Calculated properties

Q: What does r2SCAN's bands fitted to HSE06's (with spin-orbit coupling) give for Y3CuSnSe7 (space group P6_3, No. 173)?
A: The band gap of the bands used, in HSE06 with spin-orbit coupling is 1.87 eV.

Task: estimate the r2SCAN result for La(CN$_{2}$)Cl (space group P2$_{1}$/m, #11).
Answer: lattice thermal conductivity in its best direction at 300 K by the Boltzmann equation in r2SCAN 4.24 W/(m K)

Q: What does r2SCAN give for the titanium iron silicide TiFe$_{14}$Si (space group Cmmm, #65)?
A: The shear modulus is 75 GPa and the Young's modulus is 195 GPa.

Task: estimate the r2SCAN result for a (1 0 0) slab of scandium titanium nitride ScTiN$_{2}$ (space group I4$_{1}$/amd, #141).
Answer: surface energy 1.40 J/m²

Task: estimate the r2SCAN result for La$_{3}$SCl$_{3}$ (space group Pm$\bar{3}$m, #221).
Answer: contrast of the reflectance between polarisations at 633 nm 0 points

Q: What does rev-vdW-DF2 give for Nb2N (space group P-3m1)?
A: The energy of formation is -0.92 eV per atom.
When Nb2N (phase not stated) is measured, the formation enthalpy is -59.9 kcal/mol (298 K).

Task: estimate the HSE06 result for perovskite gadolinium scandium oxide.
Answer: electronic permittivity 4.20, lowest optical vibration at Γ 85 cm⁻¹, highest vibration at Γ, with the longitudinal shift 687 cm⁻¹, static birefringence 0.81 and lowest polar vibration 99 cm⁻¹

Q: What does rev-vdW-DF2 give for the magnesium gallium telluride Mg$_{2}$Ga$_{2}$Te$_{5}$ (space group P$\bar{3}$m1, #164)?
A: The net moment is 0.00 μB per atom.

Task: estimate the r2SCAN result for the radium zirconium oxide RaZrO$_{3}$ (space group Pm$\bar{3}$m, #221).
Answer: net moment 0.00 μB per atom

Task: estimate the r2SCAN with independent particles and HSE06's gap, where absorption reaches 1 per μm result for SrSnGeO$_{5}$ (space group C2/c, #15) (remark: by direct transitions alone, 0.50 eV above the indirect gap).
Answer: photon energy at which absorption reaches 1 per μm 4.86 eV

Task: estimate the r2SCAN result for Mn$_{3}$OF$_{5}$ (space group C2/m, #12).
Answer: net moment 0.00 μB per atom

Q: What does r2SCAN give for Cd$_{4}$OF$_{6}$ (space group P4$_{2}$/nmc, #137)?
A: The volume is 13.9 Å³ per atom.
Experiment gives it a volume of 13.82 Å³/atom (293 K, diffraction).

Task: estimate the r2SCAN result for a (11$\bar{2}$2) slab of tungsten nitride W$_{5}$N$_{6}$ (space group P6$_{3}$/mcm, #193).
Answer: surface energy 2.75 J/m²

Q: What does r2SCAN+rVV10 give for the barium scandium telluride Ba$_{3}$ScTe$_{5}$ (space group P6$_{3}$/mcm, #193)?
A: The volume is 34.3 Å³ per atom.

Task: estimate the r2SCAN result for Co13Ir2 (space group P-1).
Answer: energy of formation 0.02 eV per atom

Q: What does r2SCAN give for a (1 1 2) slab of NaAgGa$_{6}$ intermetallic (space group P4/mmm, #123)?
A: The surface energy is 0.74 J/m².

Task: estimate the r2SCAN+rVV10 result for SnGeTe$_{3}$ (space group P$\bar{3}$1m, #162).
Answer: free path beyond which half of the heat is carried at 300 K by the Boltzmann equation in r2SCAN 29.7 nm, share of the heat-carrying phonons' scattering that is by four-phonon collisions at 300 K by the Boltzmann equation in r2SCAN 6.9 % and rise in the lattice thermal conductivity in r2SCAN with dispersion forces at 300 K with one isotope of each element 1.2 %

Task: estimate the HSE06 result for MgB2O4 (space group Pbcn) (temperature: 300).
Answer: lattice thermal conductivity in its best direction at 300 K by the Boltzmann equation in HSE06 12.09 W/(m K), mean lattice thermal conductivity with one isotope of each element at 300 K by the Boltzmann equation in HSE06 7.01 W/(m K), share of the heat-carrying phonons' scattering that is by four-phonon collisions at 300 K by the Boltzmann equation in HSE06 12.5 %, free path beyond which half of the heat is carried at 300 K by the Boltzmann equation in HSE06 6.4 nm, lattice thermal conductivity along a at 300 K by the Boltzmann equation in HSE06 3.73 W/(m K) and lattice thermal conductivity along b at 300 K by the Boltzmann equation in HSE06 12.09 W/(m K)

Task: estimate the AMSET without the carriers' screening of phonons (r2SCAN's bands fitted to HSE06's, with spin-orbit coupling) result for CaGeTe$_{2}$ (space group Pm, #6).
Answer: mobility of electrons at 300 K by AMSET 115 cm²/(V s), peak power factor with electrons at 300 K by AMSET 7.4 μW/(cm K²), Seebeck coefficient with 10¹⁹ electrons per cm³ at 300 K by AMSET -192 μV/K, peak figure of merit with electrons at 300 K for an assumed lattice 0.15, mobility of electrons at 300 K by AMSET along the second-best axis 74 cm²/(V s) and rate at which polar phonons scatter electrons in the pure crystal at 300 K 50.1 per ps

Q: What does an optimally tuned hybrid (PBE-based) give for Cd2SeS (space group I-42d)?
A: The tuned share of exact exchange at short range is 33.8 % and the spread of the Wannier function that it's tuned on is 3.08 Å².

Q: What does r2SCAN+rVV10, with independent particles give for HgGeSe (space group P2$_{1}$/m, #11)?
A: The film's extinction coefficient k at 193 nm is 1.88 and the film's refractive index n at 193 nm is 0.93.

Task: estimate the r2SCAN+DMFT at 600 K with a fixed double counting, paramagnetic, with an assumed rate for phonons result for the neodymium manganese iron silicide Nd$_{2}$Mn$_{3}$FeSi$_{4}$ (space group P$\bar{4}$m2, #115).
Answer: paramagnet's resistivity at 600 K by DMFT 234 μΩ cm and paramagnet's Seebeck coefficient at 600 K by DMFT 0.0 μV/K

Q: What does r2SCAN give for a (1 0 0) slab of indium aluminum phosphide InAl$_{2}$P$_{3}$ (space group Imm2, #44)?
A: The ionization potential is 5.82 eV.

Q: What does Meep, on r2SCAN+rVV10 give for InSb$_{2}$Te (space group P$\bar{3}$m1, #164)?
A: The wire grid's extinction ratio at 248 nm is 26.1 dB and the wire grid's transmittance at 248 nm is 50 %.

Task: estimate the r2SCAN+rVV10 result for BiPtSe (space group P213).
Answer: spin polarisation of the current, negative for the minority spin 0.00 %, root-mean-square Fermi velocity 4.77 10⁵ m/s, lowest plasma frequency of any direction 3.46 eV, resistivity times mean free path 21.3 10⁻¹⁶ Ω m², resistivity times mean free path, along the best axis 21.3 10⁻¹⁶ Ω m² and resistivity times mean free path, along the worst axis 21.3 10⁻¹⁶ Ω m²

Q: What does r2SCAN give for Cu$_{2}$CdGeTe$_{2}$S$_{2}$(1 2 0) (space group Pmn2$_{1}$, #31)?
A: The surface energy is 0.22 J/m².

Task: estimate the r2SCAN, averaged at 300 K, over all directions result for orthorhombic SrPbO3 (space group Pnma).
Answer: mean hole mass 1.25 mₑ

Task: estimate the r2SCANh result for the holmium titanium tantalum oxide HoTiTaO$_{6}$ (space group P2$_{1}$/c, #14) (remark: without LO-TO splitting).
Answer: top optical phonon 878 cm⁻¹

Q: What does r2SCAN give for Y6VO12 (space group R-3)?
A: The energy of formation is -3.49 eV per atom.

Task: estimate the HSE06 result for C$_{2}$N$_{2}$ (oxalonitrile) (space group Pbca, #61).
Answer: theoretical least direct gap 5.91 eV

Q: What does r2SCAN give for the praseodymium palladium germanide Pr$_{3}$Pd$_{4}$Ge$_{4}$ (space group Immm, #71)?
A: The shear modulus is 35 GPa and the Young's modulus is 94 GPa.

Task: estimate the r2SCAN result for the gallium tantalum nitride GaTaN$_{2}$ (space group P6$_{3}$/mmc, #194).
Answer: density 11.60 g/cm³, energy above competing phases 302 meV/atom and cohesive energy 5.80 eV/atom